Simulation summary

Compound & Symmetry & System & experiment & Method & Remark & Result \\
\hline
TiZr$_{2}$Zn$_{3}$ & P4/mmm, No. 123 & - & - & PBEsol & doubtful & phonon contribution to the basal-plane electrical resistivity at 300 K 30.18 uOhm cm; c-axis electron-phonon resistivity at 300 K 37.04 uOhm cm; λ$_{e}$-ph 0.082; electron mean free path (EMFP) at 300 K 16.32 nm \\
K$_{2}$PbI$_{4}$ & C2/m, No. 12 & - & - & PBEsol & - & ΔE$_{f}$ -1.27 eV/atom \\
BaIn$_{2}$O$_{4}$ & Fd$\bar{3}$m, No. 227 & at a pressure of 4.5 GPa & BaIn2O4 (monoclinic, P21/c) at ambient pressure: band gap 2.8 eV (powder, diffuse reflectance) & DSH & - & calculated smallest direct gap 4.643 eV \\
ScIrCu & Cmcm, No. 63 & - & - & r²SCAN & - & density of states within about 0.2 eV of the Fermi energy 0.483 states/eV per atom \\
Pt$_{8}$Ag & I4/mmm, No. 139 & - & - & vdW-DF3-opt1 & - & cell volume per atom 15.4 Å³/atom \\
γ'-MoC & P63/mmc & - & - & PBEsol & - & density of states within about 0.2 eV of the Fermi energy 0.346 states/eV per atom \\
TiPt2S2Se4 & P3m1 & - & - & r²SCAN+D3(BJ) & - & ΔE$_{f}$ -0.77 eV/atom \\
molybdenum mononitride & P6$_{3}$/mmc, No. 194 & uniaxially strained by -0.75% along [0001] & - & HSE06 & - & density of states within about 0.2 eV of the Fermi energy 0.277 states/eV per atom; total energy per atom referenced to zero strain 1.197 meV per atom; longitudinal stress in uniaxial tension (+) or compression (−) -5.655 GPa \\
anhydrite II (calcium sulphate) & - & uniaxially strained by +1.6% along [100] & CaSO4 (Cmcm): a = 6.996 Å (295 K, Guinier X-ray powder diffraction, on the paper's own axes); unstrained CaSO4 (anhydrite, Cmcm): density 2.9 g/cm³ (specific gravity) & r²SCAN & - & cell length a 7.118 Å; unit-cell parameter b 6.181 Å; lattice constant c 7.009 Å; theoretical density 2.933 g cm⁻³; mean distance to the closest neighbouring atom 1.624 Å; shortest S–neighbor distance in the first coordination shell 1.479 Å \\
chalcopyrite copper indium telluride & - & sheared by +5.4% between the [110] and [001] axes & - & PBEsol & - & lowest optical phonon frequency at Γ (imaginary shown as negative) 47.57 cm⁻¹ \\
PbRaLi2Se4 & I-42m & - & - & rVV10 & - & ΔE$_{f}$ -1.04 eV/atom \\
zinc-blende manganese(II) telluride & - & with the lattice vectors of MgTe & MnTe (zincblende, F-43m): band gap 3.2 eV (film, metastable, MBE-grown) & PBEsol+DMFT & - & calculated E$_{g}$ 2.33 eV \\
Cs2Li4Br5Cl & I-42m & - & - & PET-OMat-S+D3(BJ) (machine-learned potential) & without LO-TO splitting & highest optical phonon frequency at Γ 392 cm⁻¹ \\
manganese aluminum boride MAB phase & - & - & ordered moment 0.71 μB (for Mn, at 1.6 K, by neutron diffraction) & LDA & - & density of states within about 0.2 eV of the Fermi energy 0.627 states/eV per atom; spin polarization near the Fermi level 21.04 %; largest local spin magnetic moment μ$_{spin}$ 0.344 μB \\
chalcostibite copper antimony disulfide & Pnma, No. 62 & uniaxially strained by -0.5% along [001] & unstrained CuSbS2 (Pnma): band gap 1.5 eV & DD-RSH-CAM & - & calculated E$_{g}$ 1.70 eV \\
cubic boron nitride & - & sheared by +1.5% between the [110] and [001] axes & unstrained BN (cubic, F-43m): band gap 6.4 eV & AK13 & - & calculated E$_{g}$ 5.59 eV \\
LiYS$_{2}$ & I4$_{1}$/amd, No. 141 & (001) biaxial strain, ε = -0.8% & - & LDA & - & cell volume per atom 19.0 Å³/atom \\
HfTa3Rh4 & Cm & +1.6% biaxial strain in the (001) plane & - & r²SCAN & - & density of states within about 0.2 eV of the Fermi energy 0.789 states/eV per atom \\
In2Al2As3Sb & R3m & - & - & PET-OMat-S (machine-learned potential) & - & isotropic shear modulus μ (Hill approximation) 25.33 GPa; Young's modulus (Voigt–Reuss–Hill average) 65.19 GPa; C$_{11}$ 86.43 GPa; C$_{12}$ 32.01 GPa; C$_{13}$ 30.20 GPa; C$_{33}$ 101.6 GPa \\
Ag$_{5}$Pd & R32, No. 155 & with the lattice vectors of Ag$_{5}$In & - & r²SCAN+D3(BJ) & - & density of states within about 0.2 eV of the Fermi energy 0.272 states/eV per atom \\
PbGe$_{2}$ & P$\bar{3}$m1, No. 164 & - & - & r²SCAN & doubtful: two programs disagree under PBEsol; metallic, and in good metals electrons carry most of the heat; the lattice part leaves out scattering by electrons, so may be too high & c-axis lattice thermal conductivity at 300 K 7.044 W/m-K \\
Y$_{2}$CuTe & R3m, No. 160 & with the lattice vectors of Y$_{2}$PdTe & - & r²SCAN & - & phonon contribution to the basal-plane electrical resistivity at 300 K 108.7 uOhm cm; c-axis electron-phonon resistivity at 300 K 98.65 uOhm cm; λ$_{e}$-ph 0.697; electron mean free path (EMFP) at 300 K 2.206 nm \\
MgCdSSe & P3m1, No. 156 & at a pressure of 2 GPa & - & r²SCAN & - & lowest optical phonon frequency at Γ (imaginary shown as negative) 53.98 cm⁻¹; average κ$_{L}$ at 300 K 8.627 W/m-K; lattice thermal conductivity perpendicular to the c axis at 300 K 9.697 W/m-K; c-axis lattice thermal conductivity at 300 K 6.488 W/m-K; directionally averaged lattice thermal conductivity at 300 K without isotope scattering 8.903 W/m-K \\
Li$_{2}$SrI$_{4}$ & C2/m, No. 12 & - & - & SCAN & doubtful: it includes the strain energy of another functional's geometry & ΔE$_{f}$ -1.74 eV/atom \\